Simulation summary

monoclinic Mg$_{2}$GeSiN$_{4}$ [Pc, no. 7], neutral V$_\text{Mg}$ defect (site 2 of 2), 32-atom cell, from the pure elements by DFT (PBE) => ΔE$_{f}$ 6.02 eV
trigonal Zn$_{3}$HgS$_{2}$Te$_{2}$ [P3m1, no. 156], I$_\text{Te}$ defect (site 1 of 4), 1 in 12 by DFT (PBEsol) (remark: doubtful) => net magnetic moment of the simulation cell (spin only) 0.291 μ_B, largest single-site spin moment (m$_{max}$) 0.023 μ_B
Bi$_{5}$SbSe$_{9}$, nanosheet by PBE+D3(BJ) => calculated bandgap energy 0.79 eV
tetragonal Al$_{2}$Ga$_{3}$Sb$_{5}$ (100) [I-4m2, no. 119], 6.6 Å film by MACE-MPA-0+D3(BJ) (machine-learned potential) => surface formation energy 0.67 J m⁻²
monoclinic SiGeN$_{2}$O [Cc, no. 9] by DFT-LDA (remark: doubtful: it includes the strain energy of another functional's geometry) => E$_{f}$ -1.34 eV/atom
rhombohedral TaS$_{2}$ [R-3m, no. 166], nanosheet, 2 layers by RPBE => density of states within about 0.2 eV of the Fermi energy 0.483 states/eV per atom
tetragonal Si$_{3}$CGe$_{2}$ (100) [I-4m2, no. 119], 5.4 Å film by DFT-LDA (remark: doubtful: the cell's symmetry or starting geometry may have kept it from a lower structure) => density of states within about 0.2 eV of the Fermi energy 0.481 states/eV per atom
Ti4Al3Si4Ge [C2] by PET-OMat-S (machine-learned potential) => arithmetic mean of the Voigt and Reuss shear moduli 64.08 GPa, E$_{Hill}$ 162.7 GPa, ω$_{max}$(Γ) of the simulation cell 385.1 cm^-1, energy relative to the composition-weighted average of TiSiGe and TiAlSi in their Fdd2 forms -11.89 meV per atom, VRH Poisson's ratio 0.269, longitudinal wave velocity of the polycrystalline aggregate 6.988 km/s
Ta$_{2}$O$_{5}$, slab cut parallel to the (010) plane, about 13 Å thick, with Se for the outermost O by DFT (PBEsol) (remark: doubtful: the cell's symmetry or starting geometry may have kept it from a lower structure) => ⟨d$_{NN}$⟩ 2.108 Å, thickness d from the bottommost to the topmost atom 13.70 Å, separation between a replacement atom and the closest atom in the rest of the thin film 2.558 Å
trigonal HgCdTe$_{2}$ [P3m1, no. 156], neutral V$_\text{Te}$ defect (next to 3 Cd and 1 Hg), 36-atom cell, from the pure elements by DFT (PBEsol) (remark: doubtful) => ΔE$_{f}$ 1.82 eV
B3N2P [Imm2], (100) surface, 8.3 Å film by DFT (PBE) => EA 4.30 eV
monoclinic Si$_{2}$GeN$_{4}$ [P2$_{1}$/m, no. 11], S$_\text{N}$ defect (site 2 of 4), 6.25% S by PW91 => calculated max. energy gap near E$_{F}$ 2.668 eV, calculated HOMO-LUMO gap 0.000 eV
PtAgCu2 [Pmm2] by WC => density of states within about 0.4 eV of the Fermi energy 0.406 states/eV per atom
ScNbB2 [Pmn21], (100) surface, 9.5 Å film by DFT (PBE) => density of states within about 0.2 eV of the Fermi energy 0.586 states/eV per atom
Cr [Im-3m], (111) surface, 4.1 Å film by r2SCAN meta-GGA => surface formation energy 3.57 J m⁻² [lab value: Cr (bcc, Im-3m): mean surface energy = 2.2 J/m²]
Pb$_{2}$CdBr$_{6}$, nanosheet by vdW-DF-cx => calculated bandgap energy 3.18 eV
AlSb [Cmcm], (100) surface, 8.2 Å film by DFT-LDA => calculated bandgap energy 0.00 eV [lab value: bulk AlSb (F-43m): band gap = 1.6 eV]
WGeSi, (100) film, about 8 Å thick by DFT (PBE) => vacuum work function 4.83 eV
Sb2STe2 [P3m1], neutral Sb vacancy (site 5 of 6), 45-atom cell by r2SCAN meta-GGA (remark: doubtful) => net magnetic moment of the simulation cell (spin only) 0.007 μ_B, largest single-site spin moment (m$_{max}$) 0.000 μ_B
Sn2GeSi7 [Imm2], neutral Ge-on-Si antisite (site 4 of 7), 30-atom cell, from the pure elements by DFT-LDA (remark: doubtful: it includes the strain energy of another functional's geometry) => ΔE$_{f}$ -0.03 eV
rhombohedral Zn$_{5}$Se$_{4}$Te [R3m, no. 160] by Stillinger-Weber (force field) => bulk modulus B$_{0}$ 74 GPa
CsCl, slab cut parallel to the (110) plane, about 8 Å thick, with Tl for the outermost Cs by DFT-LDA => valence band maximum below the vacuum level 6.32 eV
rhombohedral GaIn$_{3}$O$_{6}$ [R3, no. 146], W$_\text{In}$ defect (site 3 of 3), 1 in 12 by DFT-LDA (remark: doubtful: it includes the strain energy of another functional's geometry) => ΔE$_{sub}$ 1.71 eV
orthorhombic Ni$_{3}$PtSi$_{4}$ [Pmc2$_{1}$, no. 26] by r²SCAN+rVV10 => density of states within about 0.4 eV of the Fermi energy 0.247 states/eV per atom